[DFT (r2SCAN)] Hg2MnZnS2Se2 (space group P1), (001) in-plane biaxial strain of +3%, no out-of-plane cell relaxation: magnetic moment = 0.00 μB per atom
[DFT (r2SCAN)] AgFeSb (space group P4/nmm): magnetic moment = 0.90 μB per atom
[rMS-RPBEl] CoRh2Au (space group I-4m2): magnetic moment = 0.98 μB per atom
[r2SCAN+rVV10] TaMn3S8 (space group R-3m): magnetic moment = 0.82 μB per atom
[hybrid DFT (HSE06)] Ni2CuZn (space group C2/m), lattice fixed to that of Ir2CuZn: magnetic moment = 0.41 μB per atom
[DFT (r2SCAN)] Fe4BiAs (space group Imma): magnetic moment = 1.82 μB per atom
[PBEsol+SOC] Ni5Ag (space group P4/mmm): magnetic moment = 0.47 μB per atom
[mBEEF] YCo4Ga (space group F-43m): magnetic moment = 0.78 μB per atom; vs expt.: YCo4Ga (alloy, P6/mmm): saturation moment per atom 0.7167 μB (4 K, magnetisation to 9 T)
[SOGGA11] Fe6Co2NiSi3 (space group Imm2): magnetic moment = 1.26 μB per atom
[DFT-PBEsol] CoNiAg (space group Imm2), lattice fixed to that of CoNiCu: magnetic moment = 0.71 μB per atom
[r2SCAN+SOC] hcp Ni (space group P63/mmc), +3% shear strain between [1-100] and [11-20]: magnetic moment = 0.68 μB per atom; vs expt.: unstrained Ni (Fm-3m): saturation moment per atom 0.606 μB (at absolute zero)
[DFT (r2SCAN)] monoclinic manganese metavanadate: magnetic moment = 0.56 μB per atom
[r2SCAN+rVV10] copper cobalt tin sulfide (space group I-42m) (remark: not the ground state): magnetic moment = 0.37 μB per atom
[DFT-PBEsol] MnVCo6In4 (space group C2/m): magnetic moment = 0.52 μB per atom
[DFT (LDA)] NiPd3Co4 (space group C222): magnetic moment = 1.09 μB per atom
[hybrid DFT (HSE06)] BaEu4Cd (space group P4/mmm) (remark: doubtful: it relaxed to a cell whose proportions differ from the given one's by over 8%): magnetic moment = 5.11 μB per atom
[AM05] Fe4Al3Ge (space group P4/mmm): magnetic moment = 0.20 μB per atom
[DFT-PBEsol] Co8SnGe (space group C2/m): magnetic moment = 0.95 μB per atom
[optB88-vdW] CaAuMnSi2 (space group I-4m2): magnetic moment = 0.65 μB per atom
[PBEsol+SOC] Ni2Ag3 (space group R-3m) (remark: doubtful): magnetic moment = 0.09 μB per atom
[LAK] L12 Mn3Ge (space group Pm-3m), (001) in-plane biaxial strain of +2%, no out-of-plane cell relaxation: magnetic moment = 3.00 μB per atom; vs expt.: unstrained Mn3Ge (D0_22, I4/mmm): saturation moment per atom 0.23 μB (298 K, composition Mn3.4Ge)
[DFT (LDA)] CrAu2 (space group P63/mmc) (remark: not the ground state): magnetic moment = 0.00 μB per atom
[HSE06+D3(BJ)] V2Se3Te (space group P-6m2): magnetic moment = 0.35 μB per atom
[DFT (r2SCAN)] Mn2FeC6As6 (space group P-31m): magnetic moment = 0.67 μB per atom